| formula | symmetry | method | remark | formation energy [eV/atom] | experiment |
|---|---|---|---|---|---|
| Hf2CSe | P63/mmc, #194 | LDA | doubtful: it includes the strain energy of another functional's geometry | -1.32 | - |
| Hf2CoIr2NiAl2 | P-4m2, #115 | PBEsol | - | -0.78 | - |
| SnSi5 | P2/c, #13 | PBEsol | - | 0.08 | - |
| Au8AgSn2 | C2/m, #12 | BLYP | doubtful: it includes the strain energy of another functional's geometry | 0.16 | - |
| NbIrCo2 | Amm2, #38 | r²SCAN | - | -0.23 | - |
| scandium antimonide | P4/mmm, #123 | HSE06 | doubtful: it relaxed to a cell whose proportions differ from the given one's by over 8% | -0.68 | ScSb (Fm-3m): formation enthalpy -224 kJ/mol (298 K, direct synthesis calorimetry) |
| C12H10As2Te2 | P1, #1 | rVV10 | doubtful: it relaxed to a cell whose proportions differ from the given one's by over 8% | 0.16 | - |
| bismuth monotelluride | P63/mmc, #194 | PBEsol | - | 0.13 | BiTe (P-3m1): formation enthalpy -34 kJ/mol (298 K, EMF of concentration cells) |
| SrRhPdO6 | P312, #149 | PBEsol | - | -1.14 | - |
| TiRuCoAl | Pmmm, #47 | HSE06 | - | -0.74 | - |
| RbGaBr6 | P1 | PBEsol | - | -1.06 | - |
| InHBr2 | I4/mcm | MACE-MPA-0 (machine-learned potential) | - | -0.61 | - |